Calculated properties

manganese(III) oxide (Mn2O3) (No. 206) by DFT-PBEsol → volume 10.3 Å³/atom; vs observed: volume 10.48 Å³/atom (diffraction)
CuSn3O4 (No. 99) by rev-vdW-DF2 → volume 16.7 Å³/atom
Ti2NF2Cl (No. 47), -3% strain applied along the [010] axis by PET-OMAD-S (machine-learned potential) → volume 12.9 Å³/atom
ordered Li2Ge0.5Si0.5S3 (No. 8) by DFT-PBE → volume 20.4 Å³/atom
Mg3Cd3SeTe5 (P3m1) by PET-OMat-S (machine-learned potential) → volume 34.2 Å³/atom
Ti5NbO10 (Amm2) by MACE-MPA-0 (machine-learned potential) → volume 12.0 Å³/atom
Ca2RuSnO6 (No. 87) by SevenNet-0 (machine-learned potential) → volume 12.5 Å³/atom
ordered NaMg0.5Hg0.5 (No. 194) by DFT (LDA) → volume 24.6 Å³/atom
LuAlO3 (R3c), -0.8% biaxial strain in the (0001) plane by PET-MAD-S 1.6 (machine-learned potential) → volume 9.9 Å³/atom
ordered Sc0.5In0.5N (No. 156), biaxially strained by -3% in the (0001) plane by DFT-PBEsol → volume 14.4 Å³/atom
K2NiF4-type strontium orthotitanate, pressure: 15 GPa by PET-OMAD-S (machine-learned potential) → volume 12.2 Å³/atom; vs observed: Sr2TiO4 (I4/mmm) at ambient pressure: volume 13.58 Å³/atom (diffraction)
CoZnO2 (No. 8), biaxially strained by -2.25% in the (001) plane by rigid-ion Morse (force field) → volume 11.5 Å³/atom
TiMoRu6 (No. 187), biaxially strained by +0.8% in the (11-20) plane by PET-MAD-S 1.6 (machine-learned potential) → volume 14.1 Å³/atom
Fe3PtNi4 (R-3m), +2.25% biaxial strain in the (0001) plane by DFT-PBEsol → volume 11.8 Å³/atom
ordered Mg0.5Zn0.5O (No. 166), +0.5% strain applied along the [11-20] axis by DFT-PBEsol → volume 9.6 Å³/atom
ScGaSi2O7 (No. 5) by DFT-PBE → volume 11.2 Å³/atom